1. LuRuAl [Cmcm]: r²SCAN crystallographic density Dx 9.57 g cm⁻³, formation energy ΔEcp relative to the most competing phases 21 meV per atom, cohesion energy 5.36 eV atom⁻¹, total density of states (TDOS) at EF 0.83 per eV per atom
2. Mg2Ni3Pt [Cmcm, no. 63]: r²SCAN bulk modulus 138 GPa
3. RhCu2Be3 [P-3m1, no. 164]: r²SCAN volume 9.9 Å3/atom
4. BeAlVO4 [P4122, no. 91]: r²SCAN G-modulus 146 GPa, tensile modulus 359 GPa
5. Na4Al3HSi3O14 [Cc]: r²SCAN E_form -2.65 eV atom⁻¹
6. Sr2Ca3V3O13 [P-6, no. 174]: HSE06 calculated electronic band gap 3.78 eV
7. TlMgF3 [R-3m, no. 166]: a hybrid's calculation of manganese's light (HSE06 ΔSCF on r²SCAN+U's structure, scaled to measurement) luminescence energy of divalent manganese 2.24 eV
8. V3WO10 [Pm]: r²SCAN (remark: the magnetic order is undecided) maximum local magnetic moment 0.33 μ_B, spontaneous magnetization 0.00 T, magnitude of the spin polarisation of the Fermi-level density of states 0.00 %, magnetic energy difference ΔE = E_other − EFM (lowest-energy other order) -3 meV per magnetic atom
9. Bi5As11O23 [P1, no. 1]: r²SCAN calculated Eg^dir 2.72 eV
10. BeGa2GeAs4 [I-4]: r²SCAN+rVV10 crystallographic density Dx 5.15 g cm⁻³, formation energy ΔEcp relative to the most competing phases 4 meV per atom, cohesion energy 3.62 eV atom⁻¹
11. Hf2TaNbC4 [Imma, no. 74]: r²SCAN G-modulus 215 GPa, tensile modulus 516 GPa
12. Co45Pt15N8 [P-3m1]: r²SCAN crystallographic density Dx 12.28 g cm⁻³, formation energy ΔEcp relative to the most competing phases 89 meV per atom, cohesion energy 4.96 eV atom⁻¹, total density of states (TDOS) at EF 0.74 per eV per atom
13. V5O12 [P21/c, no. 14]: r²SCAN+U G-modulus 34 GPa, tensile modulus 83 GPa
14. RbPb26Se26F [I4mm], (110) surface: r²SCAN surface energy 0.20 J/m^2
15. Rb2WO4 [C2/m, no. 12]: r²SCAN G-modulus 10 GPa, tensile modulus 27 GPa
16. Y2Cu5Be2Al3 [P2/m, no. 10]: r²SCAN bulk modulus 112 GPa